DFT results

compound & space group & system & theory & result & lab value \\
\hline
yttrium monoaluminate & R32 & +2% biaxial strain in the (0001) plane, other dimensions held & PBEsol & strain energy Es 12.48 meV atom⁻¹; average in-plane stress (σxx + σyy)/2 (tensile > 0) 8.728 GPa & - \\
Ba2CaMoO6 & Fm-3m & - & SCAN & cell volume per atom 14.8 Å³ per atom & volume 14.71 Å³/atom (diffraction) \\